First-principles data

Crystal, Space group, Case, Functional, Volume [Å^3/atom], experiment
tetragonal lanthanum oxyselenide (La2O2Se), No. 139, (001) plane strained biaxially by -0.5%, MS1, 21, unstrained La2O2Se (P-3m1): volume = 20.44 Å³/atom (diffraction)
BaV2O6, C2/m, -, PET-OMat-S (machine-learned potential), 19, -
SrPdAl3, I4mm, -, DFT-PBEsol, 21, -
triclinic Hg3Bi2I2, No. 2, -, HSE06+D3(BJ), 36, -